Simulation summary

- SbAlPAs in P3m1, trigonal: PBEsol volume 26.1 Å³ per atom
- 1T-titanium(IV) selenide: r2SCAN density of states within about 0.2 eV of the Fermi level 0.242 states/eV per atom, mean Fermi velocity 3.952 10⁵ m/s
- MgCoNbO$_4$ in P4$_1$22, tetragonal: PBE+U formation energy -2.48 eV per atom
- elemental silicon, 1.5 GPa: GW (G0W0@PBE) calculated smallest direct gap 3.195 eV; vs experiment: Si (diamond, Fd-3m) at ambient pressure: smallest direct gap = 3.4 eV (approximate)
- Al2PAs in P3m1, +1.2% biaxial strain in the (0001) plane: PBE energy relative to the unstrained cell 3.242 meV/atom, mean in-plane stress, positive in tension 1.961 GPa
- Ru$_4$GeSn$_3$ in R3, rhombohedral: SevenNet-l3i5 (machine-learned potential) bulk modulus 129 GPa
- B3 zinc(II) oxide: PBE+D3 volume 12.3 Å³ per atom; vs experiment: ZnO (P63mc): volume = 11.90 Å³/atom (293 K, diffraction)
- TlMn$_4$SbO$_9$ in C2/m, monoclinic: r2SCAN largest spin moment on one atom 3.850 μB
- alpha-LiAlO2 in R-3m, -1% biaxial strain in the (0001) plane: PBE+D3(BJ) calculated band gap 6.76 eV
- C$_7$Sn in Cm, monoclinic: r2SCAN (remark: doubtful: it includes the strain energy of another functional's geometry) formation energy 0.70 eV per atom
- TaNbN$_2$ in Imm2, orthorhombic: PBE lowest optical phonon at the zone centre (negative if imaginary) 190.2 cm⁻¹
- skutterudite EuOs$_4$Sb$_{12}$: PBEsol+U magnetic moment 0.40 μB per atom; vs experiment: saturation moment per atom = 0.353 μB (filled skutterudite, single crystal, printed per Eu)
- YSc2N3 in I4/mmm, +2.4% biaxial strain in the (001) plane: PET-OMat-S (machine-learned potential) volume 13.1 Å³ per atom
- BaSe3 in P-421m: PBEsol volume 26.9 Å³ per atom; vs experiment: volume = 28.15 Å³/atom (diffraction)
- B2 nickel monoaluminide in Pm-3m, cubic: PBE elastic constant C44 117.8 GPa, Poisson's ratio (Hill average) 0.307, longitudinal speed of sound in a polycrystal 6.576 km/s, transverse speed of sound in a polycrystal 3.470 km/s, elastic Debye temperature 502.9 K; vs experiment: C44 = 116.8 GPa (single crystal), Poisson's ratio = 0.313 (polycrystal, 295 K)
- SiGeP$_2$O in P2$_1$, monoclinic, biaxially strained by +0.5% in the (010) plane: HSE06@PBE calculated band gap 2.02 eV
- CaMgS$_2$ in Fd-3m, cubic: PBE (remark: doubtful: it includes the strain energy of another functional's geometry) formation energy -1.77 eV per atom
- anatase hafnium dioxide in I4$_1$/amd, tetragonal: vdW-DF-C09 elastic constant C33 228.2 GPa, elastic constant C44 23.67 GPa
- SnGeSi$_4$ in Imm2, orthorhombic, biaxially strained by -0.75% in the (001) plane: LDA volume 22.0 Å³ per atom
- LiZn3B in P6/mmm, at 6 GPa: MACE-MPA-0 (machine-learned potential) volume 13.1 Å³ per atom
- GeBiSbSe4 in I-4m2: MACE-MPA-0 (machine-learned potential) (remark: without LO-TO splitting) highest zone-center phonon 150 cm⁻¹
- boron orthophosphate in P1, triclinic: MACE-MPA-0 (machine-learned potential) energy relative to the P3121 order 90.75 meV/atom
- Zr6GaSn in P-6m2, -2% biaxial strain in the (0001) plane: PET-OMat-S (machine-learned potential) volume 21.1 Å³ per atom
- half-Heusler lithium zinc arsenide in F-43m, cubic: PBE bulk modulus 54 GPa
- WReSe$_4$ in P-6m2, hexagonal: PBE magnetic moment 0.10 μB per atom
- MgZnTe$_2$ in P-4m2, tetragonal: PBEsol (remark: without LO-TO splitting) highest zone-center phonon 274 cm⁻¹
- Ag$_2$BiSbO$_6$ in R3, rhombohedral: PBE+D3 (remark: doubtful: the average over energy may be far from the value at the Fermi level itself, and can even change the other way) density of states within about 0.2 eV of the Fermi level 0.150 states/eV per atom
- CoV$_2$ in Fm-3m, cubic: PBE (remark: doubtful: the cell is unstable against strain in DFT) elastic constant C11 218.3 GPa, elastic constant C12 144.7 GPa, elastic constant C44 -7.71 GPa
- HfSSe, two-dimensional (2D) nanosheet, both in-plane lattice constants changed by +0.5%: HSE06@PBE electron affinity 4.56 eV
- In3AlP2Sb2 in R3m, +1% uniaxial strain along [11-20], other dimensions held: PBEsol energy relative to the unstrained cell 0.651 meV/atom, uniaxial stress, positive in tension 0.809 GPa
- TiSn$_3$S$_8$ in R-3m, rhombohedral, uniaxial strain ∥ [11-20]: +2%: PET-MAD-S 1.6 (machine-learned potential) energy relative to the unstrained cell 1.908 meV/atom, uniaxial stress, positive in tension 1.310 GPa
- niobium(IV) telluride, two-dimensional (2D) nanosheet: MACE-MPA-0 (machine-learned potential) (remark: without LO-TO splitting) highest zone-center phonon 238 cm⁻¹